Computed values

formula & space group & system & theory & mean atomic volume [Å3/atom] & expt. \\
\hline
AlB$_2$P$_3$ & P3m1 & at 5 GPa & r2SCAN meta-GGA & 13.9 & - \\
LaNbO$_4$ & P4/nbm & - & SevenNet-0 (machine-learned potential) & 14.3 & LaNbO4 (C2/c): volume 13.95 Å³/atom (diffraction) \\
Rb$_2$RuO$_2$Cl$_4$ & I4/mmm & - & r2SCAN meta-GGA & 25.9 & - \\
L10 TiAl & - & -2% uniaxial strain along [001] & r2SCAN+rVV10 & 15.9 & - \\
MgZrPdZn & F-43m & - & PET-OMat-S (machine-learned potential) & 17.6 & - \\
LaHCl$_2$ & R3m & - & r2SCAN+rVV10 & 22.6 & - \\
Ti$_2$MoAlN$_2$ & Imm2 & at 16 GPa & DFT (PBEsol) & 11.0 & - \\
V$_2$Pt$_3$ & I4/mmm & - & r2SCAN meta-GGA & 14.3 & - \\
Ag$_2$Zn & I4/mmm & +1.2% biaxial strain in the (100) plane & HSE06 hybrid DFT & 16.7 & - \\
LuSc$_3$In$_2$N$_6$ & P3m1 & - & SOGGA & 11.9 & - \\
omega-Nb & P6/mmm & -1.5% uniaxial strain along [1-100] & HSE06 hybrid DFT & 18.1 & unstrained Nb (Im-3m): volume 18.56 Å³/atom (diffraction) \\
Ga$_2$Al$_2$N$_3$P & Cmm2 & - & r2SCAN meta-GGA & 13.0 & - \\
Ta$_2$TiMo$_9$ & Immm & - & EAM (force field) & 16.1 & - \\
Sr2Al3Ge & R-3m & - & MACE-MPA-0 (machine-learned potential) & 23.4 & - \\
NaAgF$_6$ & R-3m & at 1.5 GPa & r2SCAN meta-GGA & 12.6 & - \\
chalcopyrite-type ZnSiP$_2$ & - & +0.5% biaxial strain in the (001) plane & SOGGA11 & 19.1 & - \\
Mo & Ibam & - & r2SCAN meta-GGA & 15.9 & Mo (Im-3m): volume 15.57 Å³/atom (diffraction) \\
RbLi2OCl & P4/mmm & - & MACE-MPA-0+D3(BJ) (machine-learned potential) & 19.8 & - \\
BaMg$_4$Ga$_2$Pb & P4/mmm & - & r2SCAN+rVV10 & 25.8 & - \\
SrZnCuGe$_2$ & I-4m2 & - & r2SCAN meta-GGA & 19.2 & - \\
ordered CdS$_{0.5}$Te$_{0.5}$ & P3m1 & - & SCAN & 29.6 & - \\
SrIrZn$_2$ & R3m & -4.5% biaxial strain in the (0001) plane & r2SCAN meta-GGA & 20.8 & - \\
Ag$_3$SbO$_4$ & P-43n & - & r2SCAN meta-GGA & 15.4 & - \\
CaCu2Se2 & P-3m1 & - & HISS+SOC & 19.9 & - \\